First-principles data

| Compound | Symmetry | System | Method | V/N [A^3/atom] | measured |
|---|---|---|---|---|---|
| SrSnWO6 | P312, No. 149 | - | r²SCAN+D3(BJ)-ATM | 14.4 | - |
| TiPt2S2Se4 | P3m1, No. 156 | 2 GPa | r²SCAN+D3(BJ) | 19.8 | - |
| Rb3YI6 | R-3 | - | TPSSh | 53.8 | - |
| TaW3 | Immm | +2% biaxial strain in the (001) plane | rev-vdW-DF2 | 16.7 | - |
| Pb2O3 | P21/c | at 16 GPa | SevenNet-0 (machine-learned potential) | 13.9 | Pb2O3 (P21/c) at ambient pressure: volume = 15.28 Å³/atom (diffraction) |
| PtTe2 | P-3m1 | - | rev-vdW-DF2 | 25.1 | volume = 24.43 Å³/atom (diffraction) |
| MgMoN2 | P6_3/mmc, No. 194 | +1.5% biaxial strain parallel to (10-10) | PET-OMAD-S (machine-learned potential) | 9.8 | unstrained MgMoN2 (P63/mmc): volume = 9.68 Å³/atom (298 K, diffraction) |
| AgAl | Pm | - | EAM (force field) | 16.7 | AgAl (R-3m): volume = 17.18 Å³/atom (diffraction) |